Benchmark for K3AuSe13 (P2/c)

Volume. Calculations give 28.71 Å³/atom with r2SCAN+rVV10. In the lab it is 29.25 Å³/atom (diffraction).